DFT results

Q: What does r2SCAN+rVV10 give for the (203) surface of ZnMg$_4$S$_5$ in P2/m?
A: The surface formation energy is 0.56 J m-2.

Task: estimate the r2SCAN result for InIrO4 in Cmmm.
Answer: incompressibility 206 GPa

Task: estimate the r2SCAN result for Sc2Ti6N7 in P4332.
Answer: net spin moment 0.00 μ_B/atom

Task: estimate the r2SCAN result for Zr$_2$PbO$_6$ in P2$_1$/c.
Answer: shear modulus 63 GPa and elastic modulus 167 GPa

Task: estimate the r2SCAN+rVV10 result for Sc$_2$TeSe$_2$ in Imm2.
Answer: density 4.85 g/cm3 and cohesion energy 5.00 eV atom⁻¹

Task: estimate the r2SCAN+rVV10 result for the (0001) surface of SbSeO$_3$F$_3$ in P$\bar{3}$.
Answer: surface formation energy 0.10 J m-2

Q: What does r2SCAN give for Hf$_2$N$_2$Te in C2/c?
A: The formation energy per atom is -1.65 eV atom⁻¹.

Task: estimate the r2SCAN result for CaSrKNF$_2$ in P2$_1$/m.
Answer: net spin moment 0.00 μ_B/atom

Task: estimate the r2SCAN+rVV10 result for magnesium molybdate in P$\bar{1}$.
Answer: incompressibility 71 GPa

Task: estimate the r2SCAN result for Zr$_5$U$_4$C$_9$ in P$\bar{3}$m1.
Answer: density 9.86 g/cm3, decomposition energy (negative if stable) 11 meV/atom, cohesion energy 7.28 eV atom⁻¹ and density of states at the Fermi level 0.49 per eV per atom

Task: estimate the r2SCAN result for lithium tellurate in P4$_1$22.
Answer: calculated E$_g$ (direct) 3.26 eV

Task: estimate the HSE06 with spin-orbit coupling result for In8Te12S3 in C2/c.
Answer: calculated energy gap 1.55 eV

Q: What does r2SCAN+rVV10 give for MnCs$_2$Se$_2$ in Ibam?
A: The average volume per atom is 35.6 A^3/atom.
In experiments on it, the volume is 36.33 Å³/atom (diffraction).

Task: estimate the r2SCAN result for the (101) surface of ZrLu$_4$N$_4$ in C2/m.
Answer: surface formation energy 1.41 J m-2

Task: estimate the r2SCAN+rVV10 result for MgCs$_2$Cl$_4$ in Pnma (anion: Cl).
Answer: hydrolysis energy (forming HCl) 0.25 eV per H₂O

Q: What does r2SCAN give for Pt$_3$Ti in P6$_3$/mmc?
A: The incompressibility is 257 GPa.

Task: estimate the r2SCAN+rVV10 result for the (121) surface of Sb(N3)3 in P-1.
Answer: surface formation energy 0.19 J m-2

Q: What does r2SCAN+rVV10 give for Ir$_2$CsB$_2$ in Pmna?
A: The formation energy per atom is 0.03 eV atom⁻¹.

Task: estimate the r2SCAN result for the (0001) surface of Cu$_2$Pd$_3$ in R$\bar{3}$m (slab: large).
Answer: meta-GGA (r2SCAN) adsorption energy for *F 0.68 eV

Q: What does r2SCAN give for NbLu$_3$O$_7$ in C222$_1$?
A: The shear modulus is 86 GPa and the elastic modulus is 218 GPa.

Q: What does LDA give for Hg$_2$CuPt$_2$ in Cmmm?
A: The net spin moment is 0.00 μ_B/atom.

Task: estimate the r2SCAN result for ReScN$_3$ in Cmcm.
Answer: net spin moment 0.00 μ_B/atom

Task: estimate the r2SCAN result for a neutral Ti monovacancy ($\mathrm{V_{Ti}}$) in Ti$_{11}$GeSi$_4$ in I422 (Ti-rich limit).
Answer: defect formation energy 0.15 eV

Task: estimate the G0W0 from r2SCAN (with r2SCAN's spin-orbit coupling added) result for AlInZn$_2$As$_2$S$_2$ in P2$_1$.
Answer: calculated E$_g$^dir (G0W0+SOC) 2.06 eV and calculated minimum direct gap minus fundamental gap from G0W0 with spin-orbit coupling 0.04 eV